Calculated properties

| formula | symmetry | system | observed | theory | remark | result |
|---|---|---|---|---|---|---|
| silver scandium fluoride Ag5ScF8 | C2/m | - | - | DFT (PBEsol) | - | VRH shear modulus G 6.16 GPa; polycrystalline Young's modulus (Hill) 17.64 GPa; Poisson's ratio (Voigt–Reuss–Hill average) 0.433; longitudinal sound speed in the polycrystalline material 3.027 km s⁻¹; isotropic aggregate V_S 1.040 km s⁻¹ |
| lead hafnium zirconium oxide Pb2HfZrO6 | R3 | - | - | DFT (PBEsol) | doubtful | optical birefringence (extraordinary minus ordinary) -0.106 |
| calcium gold antimonide Ca2AuSb | Fm-3m | - | - | DFT (PBEsol) | - | average volume per atom 25.2 Å³/atom |
| lead cadmium tin selenide PbCdSn2Se4 | P2/m | - | - | DFT (PBEsol) | - | softest optical mode frequency at q = 0 (negative if unstable) 34.13 cm^-1 |
| As2 Ga6 P1 Sb3 | P3m1 | - | - | PET-MAD-S 1.6 (machine-learned potential) | - | bulk modulus B 57 GPa |
| As2 Be2 Bi2 Ge1 Sn1 | C2 | - | - | PET-OMAD-S (machine-learned potential) | - | VRH shear modulus G 27.64 GPa; polycrystalline Young's modulus (Hill) 70.89 GPa; Poisson's ratio (Voigt–Reuss–Hill average) 0.282; longitudinal sound speed in the polycrystalline material 3.732 km s⁻¹; isotropic aggregate V_S 2.055 km s⁻¹; Debye temperature derived from elastic moduli 234.3 K |
| H1 Nb1 Te2 | R3m | - | - | HSE06+D3(BJ) | - | calculated min. direct gap 1.842 eV |
| La2 N1 O2 P1 Pd2 | P4mm | - | - | SevenNet-0 (machine-learned potential) | doubtful: it relaxed to a cell whose proportions differ from the given one's by over 8% | average volume per atom 17.1 Å³/atom |
| Al1 As3 In3 N1 | Pmm2 | at 2 GPa | - | DFT (PBEsol) | - | average DOS within approximately ±0.2 eV of the Fermi level 0.041 states/eV per atom |
| Ga2 Se1 Te2 | Cc | -1.5% biaxial strain in the (010) plane | unstrained Ga2 Se1 Te2 (defect zincblende, vacancies without long-range order, F-43m): band gap = 1.27 eV (optical transmission and reflectance) | r2SCAN+D3(BJ)-ATM | - | calculated band gap 1.43 eV |
| yttrium copper phosphide YCuP2 | I-4m2 | - | - | DFT (PBEsol) | - | softest optical mode frequency at q = 0 (negative if unstable) 52.20 cm^-1 |
| As1 In4 N1 P2 | Cm | - | - | hybrid DFT (HSE06) | - | enthalpy of formation -0.13 eV/atom |